Simulation summary

DD-RSH-CAM run on TiRhSb (#216), with the lattice vectors of TiRhBi finished: calculated bandgap energy = 1.1 eV
HSE06 run on ordered KTe0.5S1.5 (#9) finished: calculated bandgap energy = 3.2 eV
SCAN run on Hg3Se2Cl2 (#199), with the lattice vectors of Hg3Te2Cl2 finished: calculated bandgap energy = 2.0 eV; vs expt.: unstrained Hg3Se2Cl2 (I213): band gap = 3.2 eV (diffuse reflectance)
LDA run on HfTiPd (P4/nmm), on the lattice of HfTiCu finished: calculated bandgap energy = 0.0 eV